Computed values

Task: estimate the PBEsol result for open-framework Si (Si24) (#63) (uniaxially strained by -1.2% along [010]).
Answer: calculated direct band gap 0.466 eV
Measurements on unstrained Si (Cmcm) find a smallest direct gap of 1.51 eV (single crystal, optical absorption).